Calculated properties

Task: estimate the PET-OMAD-S (machine-learned potential) result for A15 Mo3Ga (at p = 3 GPa).
Answer: volume 14.6 Å³ per atom
In the lab, Mo3Ga (Pm-3n) at ambient pressure shows a volume of 15.11 Å³/atom (300 K, diffraction).

Q: What does MACE-MPA-0 (machine-learned potential) give for Co5AgCu2 in Pm (+0.8% biaxial strain in the (100) plane)?
A: The volume is 12.2 Å³ per atom.